crystal; space group; method; ΔHf [eV/atom]; experimental value
Sc₂Co; I4/mcm, no. 140; r2SCAN0; -0.12; formation enthalpy = -80.09 kJ/mol (powder, direct synthesis calorimetry)